Gallium incorporated on the lead sublattice (site 3 of 5) in MgPb7S8 [P2/m, monoclinic] (7.14% Ga) was studied in PBEsol, where its lattice constant a equals 7.111 Å, its lattice constant b equals 4.076 Å, its lattice constant c equals 13.51 Å, its mean distance from the doped site to its 6 nearest neighbours equals 2.734 Å and its change in volume per atom equals -2.320 %.
Within PBE, GeC [R-3m] is found to have a lattice constant a of 3.253 Å, a lattice constant c of 16.53 Å, a density of 5.567 g/cm³, a mean distance to the nearest neighbour of 1.791 Å and a shortest distance between two atoms of 1.567 Å.
Ga2AlNAs2 [Pm] was studied in PBE, where its lattice constant a equals 6.552 Å, its lattice constant b equals 3.747 Å and its lattice constant c equals 9.188 Å.
Within PBEsol, Mg2ZnO3 [P-3m1, trigonal] is found to have a lattice constant a of 2.999 Å, a lattice constant c of 7.310 Å, a density of 4.725 g/cm³, a mean distance to the nearest neighbour of 2.109 Å and a shortest distance between two atoms of 2.100 Å.
Within PBE, Ge substituting for P in BaAl2P2 [P63/mmc] (25% Ge) is found to have a lattice constant a of 4.036 Å, a mean distance from the doped site to its 3 nearest neighbours of 2.492 Å and a change in volume per atom of 3.123 %.
Within PBEsol, oxygen incorporated on the nitrogen sublattice (next to 6 Nb) in Nb2WCN2 [P3m1, trigonal] (1 in 8) is found to have a lattice constant a of 2.922 Å, a lattice constant c of 8.578 Å, a mean distance from the doped site to its 6 nearest neighbours of 2.236 Å and a change in volume per atom of 0.110 %.
Within PBE, vanadium incorporated on the tungsten sublattice (site 1 of 3) in W3Mo5N8 [Cm, monoclinic] (1 in 6) is found to have a lattice constant a of 9.956 Å, a lattice constant b of 5.725 Å, a lattice constant c of 5.664 Å, a mean distance from the doped site to its 6 nearest neighbours of 2.140 Å and a change in volume per atom of -0.885 %.
As substituting for Se in BiSbSeTe2 [R3m] (14.3% As) was studied in PBE+D3(BJ), where its lattice constant a equals 4.232 Å, its lattice constant c equals 29.65 Å, its mean distance from the doped site to its 6 nearest neighbours equals 2.969 Å and its change in volume per atom equals -0.151 %.
In experiments on LuNi4Sn (F-43m), a = 6.981 Å (diffraction). Within PBE, LuNi4Sn [F-43m, cubic] is found to have a lattice constant a of 7.005 Å.
Te substituting for P (next to 4 In) in In2AlP3 [P3m1] (1 in 12) was studied in PBE, where its lattice constant a equals 4.151 Å, its lattice constant c equals 10.19 Å, its mean distance from the doped site to its 4 nearest neighbours equals 2.856 Å and its change in volume per atom equals 3.673 %.
Oxygen incorporated on the carbon sublattice in rocksalt NbC (1 in 16) was studied in PBEsol, where its lattice constant a equals 4.452 Å, its mean distance from the doped site to its 6 nearest neighbours equals 2.361 Å and its change in volume per atom equals 0.296 %.
Within PBE, bismuth incorporated on the vanadium sublattice in rutile VO2 [P42/mnm, tetragonal] (under +2.4% of biaxial strain in the (001) plane, 12.5% Bi) is found to have a lattice constant a of 4.696 Å, a lattice constant c of 2.954 Å, a mean distance from the doped site to its 6 nearest neighbours of 2.267 Å and a change in volume per atom of 5.340 %.
Within r2SCAN, ZrVF6 [I4/mmm, tetragonal] is found to have a lattice constant a of 5.755 Å and a lattice constant c of 8.137 Å.
MoAs [I41md, tetragonal] was studied in PBEsol, where its lattice constant a equals 3.326 Å, its lattice constant c equals 11.50 Å, its density equals 8.918 g/cm³, its mean distance to the nearest neighbour equals 2.535 Å and its shortest distance between two atoms equals 2.535 Å.
Within r2SCAN, TaVO5 [P21/m] is found to have a lattice constant a of 3.930 Å, a lattice constant b of 3.714 Å, a lattice constant c of 12.36 Å and a β of the conventional cell of 90.15 °.
Within PBE, S substituting for N (site 1 of 3) in Zr6CN3 [R3] (1 in 9) is found to have a lattice constant a of 5.734 Å, a lattice constant c of 15.98 Å, a mean distance from the doped site to its 6 nearest neighbours of 2.471 Å and a change in volume per atom of 2.753 %.